[optB88-vdW] Cu2ZnTiS4 in I-4, no. 82: elastic stiffness constant C13 = 72.87 GPa, elastic stiffness constant C33 = 100.7 GPa, elastic stiffness constant C44 = 24.60 GPa, polycrystalline Poisson's ratio ν (Hill average) = 0.388, polycrystalline longitudinal sound velocity = 5.202 km s⁻¹, polycrystalline transverse sound velocity = 2.225 km s⁻¹
[SOGGA11] Ni3Cu3Ga2 in Pmmm, no. 47: density of states within about 0.2 eV of the Fermi energy = 0.405 states/eV per atom
[PET-MAD-S 1.6 (machine-learned potential)] UCd2O5 in C2/c, +2% biaxial strain in the (001) plane: mean atomic volume = 14.8 A^3/atom
[MACE-MPA-0 (machine-learned potential)] InAl3AsPSb2 in I212121: elastic Debye temperature θD = 283.7 K
[DFT-LDA] NbSi in Cmmm: density of states within about 0.4 eV of the Fermi energy = 0.533 states/eV per atom
[r2SCAN+D3(BJ)-ATM] ordered Sc0.2In0.6Al0.2N in R3m, no. 160: enthalpy of formation = -0.70 eV atom⁻¹
[MACE-MPA-0 (machine-learned potential)] Cr5Ru3 in Cmmm, no. 65: isotropic shear modulus μ (Hill approximation) = 52.86 GPa, Young's modulus (Voigt–Reuss–Hill average) = 144.6 GPa, polycrystalline Poisson's ratio ν (Hill average) = 0.368, polycrystalline longitudinal sound velocity = 5.255 km s⁻¹, polycrystalline transverse sound velocity = 2.403 km s⁻¹, elastic Debye temperature θD = 345.0 K
[HSE06+D3] C22H14N2 in P21/c, no. 14, at 1 gigapascals (remark: doubtful: the result may have an error that comes from the set-up or the analysis): average electron effective mass = 1.38 m0
[hybrid DFT (HSE06)] ReCoGe in P-62m, no. 189: density of states within about 0.2 eV of the Fermi energy = 0.270 states/eV per atom, spin polarization P close to the Fermi level = 32.86 %, largest on-site spin moment = 1.495 μ_B
[hybrid DFT (HSE06)] YCoIn5 in P4/mmm, no. 123, under uniaxial strain of +2.4% in the [001] direction: density of states within about 0.2 eV of the Fermi energy = 0.277 states/eV per atom
[PET-OMAD-S (machine-learned potential)] LaCuGa in P63/mmc, no. 194: enthalpy of formation = -0.43 eV atom⁻¹
[DFT (PBEsol)] LaCu3Al2 in P6/mmm, no. 191: minimum optical phonon frequency ω_min at the Γ point (imaginary modes negative) = -30.39 cm^-1
[DFT (PBEsol)] SrCa2Cu9 in R-3m, no. 166: enthalpy of formation = -0.07 eV atom⁻¹
[hybrid DFT (HSE06)] ordered In0.625Ga0.375Se in Pm, no. 6, constrained to the In5Ga3S8 lattice: calculated smallest valence-to-conduction band gap at the same k-point = 1.734 eV, directionally averaged hole effective mass (harmonic mean) = 1.222 m0
[HSE06+BSE] ordered Zn0.25Cd0.75S in Pm, no. 6: median energy of optical transitions = 5.443 eV
[DFT-LDA] NiTiSb2O8 in Cmmm, no. 65: largest on-site spin moment = 1.525 μ_B
[PBEsol+D3(BJ)] CuInSiTe4 in I-4, no. 82: calculated band gap = 0.77 eV
[TASK] wurtzite ZnTe in P63mc, no. 186, (11-20)-plane biaxial strain: +3%, cell clamped out of plane: calculated band gap = 2.16 eV; vs observed: ZnTe (P63mc): band gap = 2.3 eV (nanostructure, micro-photoluminescence of single nanowires at room temperature)
[vdW-DF-cx] ordered Mg0.5Cd0.5Se in Amm2, no. 38, -0.5% equibiaxial strain in (100): mean atomic volume = 28.0 A^3/atom
[BEEF-vdW] CuTlSe2 in P-4m2, no. 115: isotropic shear modulus μ (Hill approximation) = 15.39 GPa, Young's modulus (Voigt–Reuss–Hill average) = 41.06 GPa, elastic stiffness constant C11 = 66.29 GPa, elastic stiffness constant C12 = 22.96 GPa, elastic stiffness constant C13 = 35.05 GPa, elastic stiffness constant C33 = 52.01 GPa
[hybrid DFT (HSE06)] SnO in I4/m, no. 87, +1.2% equibiaxial strain in (100): calculated smallest valence-to-conduction band gap at the same k-point = 1.899 eV; vs observed: unstrained SnO (P4/nmm): smallest direct gap = 2.27 eV
[QSGW] TlGaF6 in R-3, no. 148, +3% equibiaxial strain in (0001): calculated band gap = 8.24 eV
[DFT (r2SCAN)] TiSn2NbSe8 in P3m1: calculated band gap = 0.00 eV
[DFT (r2SCAN)] Ta3W2 in I4/mmm, no. 139: lattice constant a = 3.239 Å, unit-cell edge length c = 16.23 Å, D_calc = 17.76 g/cm³, ⟨dNN⟩ = 2.779 Å
[DFT (r2SCAN)] Ti3MnPd4 in P4/mmm, -1.6% biaxial strain in the (001) plane: lattice strain Δd/d0 of the (001) planes = 2.395 %
[HSE12s] YbAu2 in P6/mmm, no. 191: density of states within about 0.2 eV of the Fermi energy = 0.238 states/eV per atom, avg. Fermi velocity vF = 11.29 10⁵ m/s
[DFT (r2SCAN)] Zn2P2O7 in P21/c: average electron effective mass = 0.43 m0
[DFT (r2SCAN)] La2MnO4 in I4/mmm, no. 139: D_calc = 6.714 g/cm³, ⟨dNN⟩ = 2.144 Å, lattice constant a = 3.911 Å, unit-cell edge length c = 12.83 Å, average of the 4 shortest interatomic distances from the Mn site = 1.956 Å
[DFT (PBEsol)] GdNbS4 in C2/c, no. 15: enthalpy of formation = -1.37 eV atom⁻¹
[DFT (PBEsol)] MnNi6Cd in P-6m2, no. 187: density of states within about 0.2 eV of the Fermi energy = 1.040 states/eV per atom, spin polarization P close to the Fermi level = -40.87 %, largest on-site spin moment = 3.227 μ_B
[DFT (PBEsol)] W5Mo7 in P2/m, no. 10, -2% equibiaxial strain in (001): strain energy = 20.43 meV atom⁻¹, average in-plane stress (tensile positive) = -10.50 GPa
[hybrid DFT (HSE06)] MoRu3Ni2 in Amm2, no. 38, under uniaxial strain of -1% in the [100] direction: calculated band gap = 0.00 eV